α-tin (Fd-3m, cubic), biaxially strained by +1.2% in the (111) plane by PBEsol => volume 35.5 Å³ per atom; vs experimental value: unstrained Sn (Fd-3m): volume = 34.19 Å³/atom (diffraction)
TiTaC (R3m, rhombohedral) by PBEsol => elastic stiffness coefficient c13 119.1 GPa, elastic stiffness coefficient c33 311.7 GPa, elastic stiffness coefficient c44 15.95 GPa, Drude plasma energy ħω_p averaged over directions 4.592 eV, in-plane Drude plasma frequency 4.315 eV, free-carrier plasma energy in the c direction 5.102 eV
Zr2RuC (P63/mmc, hexagonal) by AM05 (remark: doubtful: it includes the strain energy of another functional's geometry) => formation energy -0.48 eV/atom
NbW (P4/nmm, tetragonal), superlattice with a 2 + 2 repeat by PBEsol => volume 16.5 Å³ per atom
BaPbSe2 (P4/mmm, tetragonal) by LDA => volume 31.0 Å³ per atom
Ca3NSb (Pm-3m), -2% biaxial strain in the (111) plane by PBE+D4 => volume 22.0 Å³ per atom; vs experimental value: unstrained Ca3NSb (Pm-3m): volume = 22.87 Å³/atom (diffraction)
YAlN2 (P3m1, trigonal) by LDA => conduction-band effective mass 0.26 m₀
Hf2TiC2N (P-3m1, trigonal) by PBEsol => elastic stiffness coefficient c33 517.6 GPa, elastic stiffness coefficient c44 211.7 GPa, VRH Poisson's ratio 0.195, speed of sound (longitudinal, polycrystalline) 6.989 km/s, aggregate shear-wave velocity VS 4.303 km/s, θD from the mean sound velocity 631.4 K